DFT-LDA predicts that half-Heusler HfPdSn has a cell volume per atom of 20 A^3/atom. Experiment gives it a volume of 20.83 Å³/atom (diffraction).
GW (G0W0 from LDA) gives zinc-blende BeS (F-43m) a calculated Eg of 4.6 eV. Experiment gives it a band gap of 5.5 eV.
PBEsol+D3(BJ) gives AlB2N3 (I-4m2) (remark: doubtful) an orientationally averaged effective hole mass (harmonic average) of 0.797 m₀.
DFT (PBEsol) predicts that Sb2AlP3 (I-4m2) has a cell volume per atom of 25 A^3/atom.
PET-OMAD-S (machine-learned potential) gives Heusler LiIrGa2 (at 9 GPa) a cell volume per atom of 13 A^3/atom. Experimentally, LiIrGa2 (Fm-3m) at ambient pressure has a volume of 13.53 Å³/atom (diffraction).
MS2 gives antifluorite Rb2S (under biaxial strain of -0.8% in the (001) plane) (remark: doubtful) an orientationally averaged effective hole mass (harmonic average) of 2.949 m₀.
DFT (PBEsol) predicts that PbGaSiH (P3m1) (remark: without LO-TO splitting) has a top zone-centre optical mode of 1153 cm^-1.
DFT (PBEsol) gives TiHfCN (P4/mmm) a cell volume per atom of 11 A^3/atom.